Pt2AgSi in C2/m, No. 12 was studied in DFT (PBEsol), where its average distance from the Ag site to its 2 nearest neighbors equals 2.623 Å. Within PBE0-1/3, Ga4NPAs2 in P-4m2, No. 115 is found to have a calculated band gap of 1.9 eV. Within PBEsol+U, Ru2Gd in Fd-3m, No. 227 (remark: not the ground state) is found to have a density of states within about 0.2 eV of the Fermi energy of 1.228 states/eV per atom and a maximum local spin moment of 6.910 μ_B. AlGaN2 in I-42d, No. 122 (-0.75% isotropic strain within the (001) plane) was studied in hybrid DFT (HSE06), where its V/N equals 11 Å³/atom. Within HSE06+BSE, Ba2TlRbBr6 in R3, No. 146 is found to have a ground-state direct-exciton binding energy of 1.056 eV, an energy of the lowest optically active exciton of 4.197 eV and a refractive index at λ = 589 nm from the Bethe–Salpeter equation of 1.980. Within TM, NbCaO3 in Imma, No. 74 is found to have a density of states within about 0.4 eV of the Fermi energy of 0.342 states/eV per atom. Within DFT (PBEsol), CaLaYAg in P4mm is found to have an a-axis length of 3.616 Å, a unit-cell parameter c of 8.984 Å, a density of 5.311 g/cc and a mean nearest-neighbour distance of 3.214 Å. Within HSE12, Cr2Ti in Fd-3m, No. 227 (shear strain of +3.38% between the [001] and [110] directions) (remark: without LO-TO splitting) is found to have a highest Γ-point phonon frequency of 410 1/cm. BaSiO3 in R-3m (+2.4% biaxial strain in the (11-20) plane) was studied in DFT (PBEsol), where its calculated Eg (direct) equals 3.498 eV. Within DFT (r2SCAN), Ag2RuSc2 in I4/mmm, No. 139 is found to have an E_f of -0.5 eV/atom. Within hybrid DFT (HSE06), Li2SiTeO6 in R3, No. 146 is found to have a calculated band gap of 5.6 eV. Si3Ge7 in R3m was studied in DFT-LDA, where its harmonic mean of the directional hole effective masses equals 0.106 m0. ZnIn2Se4 in P-42m was studied in DFT (PBEsol), where its lowest optical phonon frequency at Γ (imaginary shown as negative) equals 53.45 1/cm. Within PET-OMat-S (machine-learned potential), NbWTiO9 in P3m1 is found to have a bulk modulus B0 of 149 GPa. Within PET-MAD-S 1.6 (machine-learned potential), Zn5S2Se2Te in R3m is found to have a lowest optical phonon frequency at Γ (imaginary shown as negative) of 38.58 1/cm. Within DFT (r2SCAN), TiIn2O5 in Cmcm, No. 63 is found to have a density of 5.561 g/cc, a mean nearest-neighbour distance of 1.980 Å, an a-axis length of 3.903 Å, a unit cell dimension b of 10.61 Å, a unit-cell parameter c of 10.31 Å and an average distance from the In site to its 6 nearest neighbors of 2.180 Å. When TiIn2O5 (Pnma) is measured, the density is 6.28 g/cm³. RuMoNb2 in P4/mmm, No. 123 was studied in vdW-DF2, where its E_f equals -0.3 eV/atom. Within hybrid DFT (HSE06), Zr2CS MAX phase (+3% isotropic strain within the (10-10) plane) is found to have a density of states within about 0.2 eV of the Fermi energy of 0.188 states/eV per atom. RhHfLiSi in F-43m, No. 216 was studied in DFT (r2SCAN), where its E_f equals -0.8 eV/atom. Within HISS, Ga2Ag3Ca in Cmmm, No. 65 (-2% isotropic strain within the (001) plane) is found to have a density of states within about 0.2 eV of the Fermi energy of 0.238 states/eV per atom and a mean biaxial stress (tension positive) of -3.086 GPa. V2In in I4/mmm (on the lattice of V2Al) was studied in OFR2, where its density of states within about 0.2 eV of the Fermi energy equals 0.682 states/eV per atom and its mean carrier speed at the Fermi energy equals 3.476 10⁵ m/s. AgCuAl in P-3m1 (on the lattice of PtCuAl) was studied in HSE12, where its density of states within about 0.2 eV of the Fermi energy equals 0.152 states/eV per atom. SnLiIn in F-43m, No. 216 was studied in r2SCAN+rVV10, where its V/N equals 22 Å³/atom. As measured, it has a volume of 24.80 Å³/atom (diffraction). Within BEEF-vdW, AlIn2Ca3 in Cmmm, No. 65 is found to have a density of states within about 0.2 eV of the Fermi energy of 0.452 states/eV per atom.